DFT results

Q: What does DFT-PBE give for a thin film exposing the (001) face of SiO2 (about 8 Å thick, with Sn for the outermost Si)?
A: The work function is 4.63 eV.

Task: estimate the DFT-PBE result for the CoNiSi4 (101) surface [P4/mmm, no. 123] (6.2 Å film).
Answer: work function 4.99 eV

Task: estimate the DFT-PBEsol result for the β-CoAl (110) surface (5.9 Å film).
Answer: work function 4.93 eV

As measured, Te (P3121) has a work function of 4.7 eV (polycrystal, preferred literature value).
Q: What does DFT-HSE06 give for the t-Te (0001) surface (7.9 Å film)?
A: The work function is 5.15 eV.

Task: estimate the DFT (LDA) result for a Ga_Pt center (next to 3 Se and 3 Te) in a sheet of ordered PtS0.5SeTe0.5 (1 in 8) (remark: doubtful).
Answer: work function 5.53 eV

Q: What does DFT-PBEsol give for the AgSe (110) surface [F-43m, no. 216] (12.4 Å film)?
A: The work function is 5.87 eV.

Task: estimate the PBE+D3(BJ) result for a two-dimensional crystal of NbWO4 [Cm, no. 8] (2 layers).
Answer: work function 7.20 eV

Q: What does DFT (LDA) give for the ReCoP (010) surface [Pnma, no. 62] (7.6 Å film)?
A: The work function is 5.19 eV.

Task: estimate the DFT-PBE result for the InLiO (110) surface [P4/mmm, no. 123] (10.7 Å film).
Answer: work function 4.07 eV

Q: What does DFT-PBEsol give for the Co2PBr (11-20) surface [P-6m2, no. 187] (8.0 Å film)?
A: The work function is 5.26 eV.

Q: What does DFT-r2SCAN give for the (10-10) surface of Re2C [P63/mmc] (9.9 Å film)?
A: The work function is 5.05 eV.

Q: What does DFT-r2SCAN give for the Li2Mg (100) surface [Cmcm, no. 63] (4.9 Å film)?
A: The work function is 2.69 eV.

When Au (Fm-3m) is measured, the work function is 5.31 eV ((111) face).
Q: What does DFT-PBEsol give for the (111) surface of Au [Im-3m] (9.4 Å film)?
A: The work function is 5.08 eV.

Task: estimate the DFT-PBEsol result for the VCr2O6 (001) surface [P42/mnm, no. 136] (17.1 Å film).
Answer: work function 4.52 eV

Task: estimate the DFT (LDA) result for the (110) surface of CuAsN2 [I-42d] (6.4 Å film).
Answer: work function 5.40 eV

Q: What does DFT (LDA) give for the FeCu4Al5 (101) surface [P4/mmm, no. 123] (5.7 Å film) (remark: doubtful)?
A: The work function is 4.39 eV.

Q: What does DFT-r2SCAN give for the (010) surface of ZrPtSi2 [Pmc21] (13.9 Å film)?
A: The work function is 3.02 eV.

Task: estimate the DFT (LDA) result for a thin film exposing the (100) face of Cu3Si (about 7 Å thick, with Ag for the outermost Cu).
Answer: work function 4.81 eV

Task: estimate the DFT-r2SCAN result for the LiFeAs (100) surface [P4/nmm, no. 129] (3.8 Å film).
Answer: work function 4.43 eV

Q: What does DFT-r2SCAN give for the WVO4 (100) surface [Cmmm, no. 65] (6.6 Å film) (remark: not the ground state)?
A: The work function is 4.69 eV.

Q: What does DFT-PBEsol give for the (100) surface of rutile CrO2 [P42/mnm] (4.4 Å film)?
A: The work function is 5.78 eV.

Q: What does DFT-PBE give for a two-dimensional crystal of Hf3SnSe8?
A: The work function is 5.63 eV.

Task: estimate the DFT-PBEsol result for the Cr2GaC MAX phase (11-20) surface (7.1 Å film) (remark: doubtful).
Answer: work function 4.29 eV

Q: What does DFT-PBEsol give for the C14 ZrMn2 (10-10) surface (8.4 Å film)?
A: The work function is 3.58 eV.

Task: estimate the DFT-PBE result for the WHfO4 (100) surface [Pmmm, no. 47] (7.6 Å film).
Answer: work function 3.58 eV

Q: What does DFT-HSE06 give for the BaSrCuO3 (100) surface [Pmmn, no. 59] (7.4 Å film) (remark: doubtful: this k-mesh is coarse for a metal)?
A: The work function is 2.32 eV.

Q: What does DFT-PBE give for the Ta3CN2 (010) surface [Ama2, no. 40] (9.1 Å film)?
A: The work function is 4.62 eV.

Task: estimate the DFT-PBEsol result for the orthorhombic WP2 (010) surface (22.4 Å film).
Answer: work function 4.94 eV

Measurements on NbN (phase not stated) find a work function of 3.92 eV.
Q: What does DFT-PBEsol give for the (110) surface of NbN [I41md] (4.1 Å film)?
A: The work function is 2.95 eV.

Task: estimate the DFT-PBE result for the FePtNi (11-20) surface [P3m1, no. 156] (5.3 Å film).
Answer: work function 4.69 eV

Experimentally, TaS2 (P-3m1) has a work function of 5.2 eV.
Task: estimate the DFT-PBE result for a two-dimensional crystal of 1T-TaS2 (3 layers).
Answer: work function 5.11 eV

Q: What does DFT-PBE give for the ordered W0.5Mo0.5N (11-20) surface [P3m1, no. 156] (7.3 Å film)?
A: The work function is 3.91 eV.